Task: estimate the r2SCAN meta-GGA result for the (10-10) La5MgIn3 surface (P63/mcm, #193) (remark: on (10−10), O next to La, H to In and La).
Answer: r2SCAN dissociative adsorption energy of H2O (adjacent fragments) -2.64 eV

Q: What does r²SCANh give for Ag8Ga7AlO16 (C2/m, #12)?
A: The formation energy is -1.5 eV per atom.

Task: estimate the HSE06 hybrid DFT result for Cu2InGaO4 (P-3m1, #164).
Answer: average volume per atom 12 A^3/atom

Q: What does DFT (PBEsol) give for rock-salt NbC (Fm-3m)?
A: The computed bandgap energy is 0.0 eV.
In experiments on it, the band gap is 0 eV (NaCl type, a metal, no gap).

Q: What does HSE06 hybrid DFT give for GaAl3N4 (Cm)?
A: The min[E_CB2(k) − E_CB1(k)] for k near the CBM (HSE06, up to 5 eV) is 1.21 eV.

Task: estimate the the study of adsorption in BEEF-vdW (on RPBE's structures) result for the (001) Hf4PdAg surface (P4/mmm, #123).
Answer: σ_BEEF-vdW(ΔE_ads(O)) 0.36 eV, standard deviation σ_BEEF of the binding energy of adsorbed OOH 0.31 eV and BEEF-vdW ensemble uncertainty in the adsorption energy difference between O and OOH 0.25 eV

Task: estimate the r²SCAN+rVV10 result for the (001) TaNi3 surface (Pmmn, #59) (nonmagnetic calculation).
Answer: vacuum work function 4.9 eV

Task: estimate the DD-r²SCANH with spin-orbit coupling result for delafossite copper scandium oxide (R-3m, #166).
Answer: computed bandgap energy 4.0 eV
As measured, CuScO2 (R-3m) has an optical gap of 3.88 eV (3-layer polytype, powder, UV-vis absorption spectra).

Q: What does HSE06 hybrid DFT give for tristrontium aluminate (P21/c, #14)?
A: The computed direct gap E_g^dir is 4.49 eV.
Experiment gives Sr3Al2O6 (Pa-3) a band gap of 6.3 eV.

Q: What does HSE06 hybrid DFT give for InS (I4/mmm)?
A: The computed direct gap E_g^dir is 1.67 eV and the computed band gap in the presence of spin-orbit coupling is 0.64 eV.
Experimentally, InS (Pnnm) has a smallest direct gap of 2.44 eV (single crystal, 300 K, optical measurements). Experimentally, InS (β, orthorhombic, Pnnm) has a band gap of 2.07 eV (indirect).

Q: What does r2SCAN meta-GGA give for zirconium dialuminide (Fd-3m, #227)?
A: The average formation energy E_f for a vacancy set is 1.85 eV.

Q: What does HSE06 hybrid DFT give for Tl2CdTe2 (P21/c, #14)?
A: The computed direct gap E_g^dir is 1.71 eV.

Q: What does r²SCAN+D4 give for the (001) surface of GeAsSe (Pnna)?
A: The ionization potential (IP) is 5.9 eV.

Q: What does r²SCAN+rVV10 give for K2ZnCl2F2 (I4/mmm)?
A: The average volume per atom is 19 A^3/atom.

Q: What does RPBE give for NiAgIn4 (P4/nbm) (slab: large)?
A: The E_ad of H using RPBE is 0.168 eV.

Q: What does optB86b-vdW give for ZrMo2O8 (P-3m1)?
A: The ρ is 3.86 g cm⁻³ and the energy above the lowest-energy combination of other phases is 22 meV per atom.
As measured, ZrMo2O8 (phase not stated) has a density of 3.9 g/cm³.

Task: estimate the HSE06 hybrid DFT result for Cu2CdSiSe2S2 (C2).
Answer: computed direct gap E_g^dir 1.87 eV and computed band gap in the presence of spin-orbit coupling 1.84 eV

Task: estimate the r2SCAN meta-GGA result for the (211) HoTl surface (Pm-3m, #221).
Answer: vacuum work function 3.4 eV

Q: What does r2SCAN meta-GGA give for the (10-12) surface of CdAs2O6 (P-31m)?
A: The specific surface energy is 0.9 J/m^2.

Task: estimate the HSE06 hybrid DFT result for Cs3TiTe3 (C2/m, #12).
Answer: computed bandgap energy 1.9 eV

Task: estimate the r2SCAN meta-GGA result for Sc4TaN5 (P63/mmc, #194).
Answer: bulk modulus B_0 244 GPa

Task: estimate the r2SCAN meta-GGA result for the (102) GdTa3O9 surface (P21/m, #11).
Answer: specific surface energy 1.1 J/m^2

Task: estimate the r2SCAN meta-GGA result for Ca2ThHf6O16 (R-3, #148).
Answer: ρ 8.60 g cm⁻³, energy above the lowest-energy combination of other phases 42 meV per atom and E_coh 7.50 eV per atom

Task: estimate the r2SCAN meta-GGA result for arsenopyrite-type rhodium diantimonide.
Answer: average volume per atom 22 A^3/atom
Measurements on it find a volume of 21.58 Å³/atom (diffraction).